K2ZrTaO6 (Fm-3m); DFT-LDA; cell volume per atom: 13.2 Å3/atom
Ba3 Ga1 In2 Mg3 (#189); DFT (PBEsol); cell volume per atom: 31.1 Å3/atom
LaCuO3 (R-3c), +1% biaxial strain in the (0001) plane; SevenNet-0 (machine-learned potential); cell volume per atom: 11.9 Å3/atom; vs observed: unstrained LaCuO3 (R-3c): volume = 11.54 Å³/atom (diffraction)
ordered Hf0.5Ti1.5Sn (#164); DFT (PBEsol); cell volume per atom: 18.6 Å3/atom
C3H6S (#14), at 3 GPa; HSE06+D3(BJ); cell volume per atom: 8.3 Å3/atom
Co2 W1 Zn1 (#123), -1.6% biaxial strain in the (001) plane; DFT (PBEsol); cell volume per atom: 11.9 Å3/atom
ScZn3AlO6 (R3m); HSE06 hybrid DFT; cell volume per atom: 11.3 Å3/atom
Pb2GeS3 (Amm2); DFT (PBEsol); cell volume per atom: 22.9 Å3/atom
Pt1 Si1 Ti1 (#62); r2SCAN+rVV10; cell volume per atom: 14.7 Å3/atom
calcium dihydride (#225), started as fluorite; DFT (PBEsol); cell volume per atom: 12.9 Å3/atom; vs observed: CaH2 (Pnma): volume = 12.23 Å³/atom (293 K, diffraction)
Al4 Co1 La2 Ru3 (#115); DFT (PBEsol); cell volume per atom: 18.3 Å3/atom
Mg1 Pd1 Pr1 Pt1 (#186); DFT (PBEsol); cell volume per atom: 19.8 Å3/atom
anatase (titanium(IV) oxide), -1% uniaxial strain along [100]; DFT (PBEsol); cell volume per atom: 11.4 Å3/atom; vs observed: unstrained TiO2 (I41/amd): volume = 11.35 Å³/atom (298 K, diffraction)
wolfram; EAM (force field); cell volume per atom: 15.5 Å3/atom; vs observed: volume = 15.85 Å³/atom (diffraction)
F6 K1 Rb2 Ru1 (#225); DFT (PBEsol); cell volume per atom: 17.6 Å3/atom
O30 W6 Zr7 (#143); vdW-DF3-opt1; cell volume per atom: 13.8 Å3/atom